crystal; symmetry; system; theory; remark; result; experimental value
Rb3TlCl4; I4/mmm; -1.5% biaxial strain in the (100) plane; PBEsol; without LO-TO splitting; highest optical phonon frequency at Γ 143 cm-1; -
quartz (silicon dioxide); No. 154; (0001) in-plane biaxial strain of +2%; HSE06+BSE; -; "binding energy E_bind of the lowest momentum-direct exciton 1.267 eV; n at 589 nm including e–h interaction 1.625"; "unstrained SiO2 (quartz, P3121): refractive index = 1.54 (rounded); unstrained SiO2 (α-quartz, P3121): exciton binding energy = 0.6 eV (single crystal, approximate, absorption edge minus first exciton peak)"
MgGa3; P4/mmm; -; LDA; -; formation energy -0.10 eV per atom; -
AgCuSc2S4; No. 121; -; HSE06; -; electron effective mass 1.41 m₀; -
MnFeSe2; No. 115; -; rVV10; -; average volume per atom 18.9 Å³ per atom; -
K2N3I; No. 127; -; PBEsol; -; "minimum optical phonon frequency ω_min at the Γ point (imaginary modes negative) 44.97 cm-1; one-third of the trace of the high-frequency dielectric tensor 2.974; static refractive index n(0) averaged over directions 1.724; Δn (ne − no) -0.151"; -
ScIn2AlN4; No. 166; -; r2SCAN; -; average volume per atom 11.3 Å³ per atom; -
SrPd2Al; No. 194; -; AM05; -; average volume per atom 21.5 Å³ per atom; -
Ba2SrZnS4; No. 65; -; evGW0@r2SCAN; -; calculated minimum vertical band gap 2.723 eV; -
LuCuSn; P63mc; -; HSE06; -; minimum optical phonon frequency ω_min at the Γ point (imaginary modes negative) 89.80 cm-1; -
Sn5GeSi4C2; Cm; +2% biaxial strain in the (001) plane, other dimensions held; PBEsol; -; minimum optical phonon frequency ω_min at the Γ point (imaginary modes negative) 56.50 cm-1; -
Cs2Rb2TlBr5; No. 5; -; HSE06; -; formation energy -1.75 eV per atom; -
ScCoFeGe2; No. 119; (001) in-plane biaxial strain of -0.75%; LDA; without LO-TO splitting; highest optical phonon frequency at Γ 360 cm-1; -
Cu2HgO3; R-3m; -; SevenNet-0 (machine-learned potential); -; B0 144 GPa; -
Mg2HgZn5Te8; No. 156; -; HSE06; -; calculated minimum vertical band gap 1.491 eV; -
ScCuPb; F-43m; -; PET-MAD-S 1.6 (machine-learned potential); -; formation energy -0.39 eV per atom; -
MnFeAl2; P4/mmm; +2% biaxial strain in the (100) plane; PBEsol; -; magnetic moment 0.62 μB/atom; unstrained MnFeAl2 (alloy, Pm-3m): saturation moment per atom = 0.4725 μB (5 K, vibrating sample magnetometry)
CaSWO6; P3; -; r2SCAN; -; B0 59 GPa; -
full-Heusler Co2FeSi; -; -1.2% strain applied along the [001] axis; MACE-MPA-0 (machine-learned potential); -; "elastic strain energy 0.498 meV atom⁻¹; uniaxial stress (tension positive) -1.254 GPa"; -
HfNb3Ga2N2; No. 156; -; optPBE-vdW; -; near-Fermi-level density of states (DOS, window half-width ≈ 0.2 eV) 0.535 states/eV per atom; -
Sr3Sc2O5Se; No. 123; -; MACE-MPA-0 (machine-learned potential); -; minimum optical phonon frequency ω_min at the Γ point (imaginary modes negative) -48.49 cm-1; -
Ba2CaH6; Fm-3m; -; PET-OMAD-S+D3(BJ) (machine-learned potential); -; formation energy -0.43 eV per atom; -
Ba2SrSc; No. 216; -; HSE06; without LO-TO splitting; highest optical phonon frequency at Γ 109 cm-1; -
HfAl5; Cmmm; -1% uniaxial strain along [001]; PET-OMat-S (machine-learned potential); without LO-TO splitting; highest optical phonon frequency at Γ 307 cm-1; -